First-principles data

1. AgTlS₂ (space group Pmc2₁, orthorhombic): HSE06 calculated band gap 0.43 eV [experimental value: AgTlS2 (phase not stated): band gap 1.1 eV]
2. EuOF (space group R-3m): r2SCAN calculated band gap 0.42 eV
3. NiMg₂H₄ (space group I-42m, tetragonal): HSE06 calculated band gap 0.62 eV [experimental value: NiMg2H4 (low-temperature monoclinic, C2/c): band gap 1.68 eV (powder, resistivity and reflection)]
4. Rb₂Te₃ (space group Pnma, orthorhombic): HSE06 calculated band gap 1.40 eV
5. Mn₂Li₆O₅ (space group C2, monoclinic): r2SCAN calculated band gap 2.59 eV
6. Co₂FeMn₄ (space group I4/mmm, tetragonal): r2SCAN calculated band gap 0.00 eV
7. NiScSi (space group P6₃mc, hexagonal): r2SCAN calculated band gap 0.00 eV
8. LiLaCdAs2 (space group P3m1): HSE06 calculated band gap 0.72 eV
9. BaI2 (space group I41/amd): PBE calculated band gap 4.07 eV
10. BeB₂O₄ (space group P-1, triclinic): HSE06 calculated band gap 9.42 eV
11. GaPO4 (space group C2): r2SCAN calculated band gap 5.44 eV [experimental value: GaPO4 (P3121): band gap 7.1 eV]
12. LiBePO4 (space group Pna21): an optimally tuned hybrid calculated band gap 10.72 eV
13. Lu3YAc4O12 (space group P-1), start: r²SCAN: GW (G0W0 from r²SCAN) calculated band gap 6.25 eV
14. CuScS2 (space group R-3m): r²SCAN+rVV10 calculated band gap 1.38 eV [experimental value: CuScS2 (P3m1): band gap 1.8 eV (optical absorption)]
15. NdNaS₂ (space group R-3m, rhombohedral): r2SCAN (remark: 4f levels left out) calculated band gap 2.53 eV
16. PaBeGe (space group P63/mmc): PBEsol calculated band gap 0.00 eV